First-principles data

## TiP2Se6 [R3]
HSE06 results
theoretical min. direct gap: 2.00 eV

## thallium bismuth selenide (TlBiSe2) [R-3m]
HSEsol results
theoretical min. direct gap: 0.39 eV
ρ_calc: 8.19 g/cm³
energy above the convex hull of competing phases: -47 meV/atom

## KHI2 [Immm]
r2SCANh results
theoretical min. direct gap: 4.37 eV
theoretical band-gap energy (incl. SOC): 4.31 eV
ρ_calc: 3.09 g/cm³

## Cu12Si5O16 [I23]
HSE06 results
theoretical min. direct gap: 3.45 eV
ρ_calc: 3.32 g/cm³
energy above the convex hull of competing phases: 68 meV/atom

## Al2PbO5 [Cmcm]
HSE06 results
theoretical min. direct gap: 3.45 eV
ρ_calc: 6.14 g/cm³
energy above the convex hull of competing phases: 111 meV/atom

## K2SrCr2O8 [R-3m]
HSE06 results
theoretical min. direct gap: 4.44 eV
theoretical band-gap energy (incl. SOC): 4.27 eV

## Sn4Rb2TeBr8 [I4/m]
HSEsol results
theoretical min. direct gap: 2.73 eV
theoretical band-gap energy (incl. SOC): 2.60 eV
ρ_calc: 4.31 g/cm³
energy above the convex hull of competing phases: 54 meV/atom

## Be2Ge3O8 [Pmn2_1]
HSE06 results
theoretical min. direct gap: 3.90 eV

## ScAuTe2 [R3m]
HSE06 results
theoretical min. direct gap: 1.54 eV
ρ_calc: 7.13 g/cm³
energy above the convex hull of competing phases: 48 meV/atom

## AlSiP3 [Pnma]
HSE06 results
theoretical min. direct gap: 1.30 eV

## ZrScLaBaO6 [Pc]
HSE06 results
theoretical min. direct gap: 5.55 eV
theoretical band-gap energy (incl. SOC): 5.53 eV

## CuLiK3SiAs3 [P2_1/m]
HSE06 results
theoretical min. direct gap: 1.09 eV
theoretical band-gap energy (incl. SOC): 0.99 eV

## Be2SiC2 [P-4m2]
r2SCAN results
theoretical min. direct gap: 1.27 eV

## SnBa11SiAs8 [Iba2]
HSE06 results
theoretical min. direct gap: 0.92 eV

## TeO2 [Fdd2]
HSE06 results
theoretical min. direct gap: 5.24 eV
ρ_calc: 5.38 g/cm³
energy above the convex hull of competing phases: 33 meV/atom
experiment: TeO2 (alpha-TeO2 (paratellurite), P41212): smallest direct gap = 3.79 eV (powder, diffuse reflectance spectroscopy); TeO2 (α (paratellurite), P41212): density = 6 g/cm³ (single crystal)

## Re2TlKO8 [Pmn2_1]
HSE06 results
theoretical min. direct gap: 5.09 eV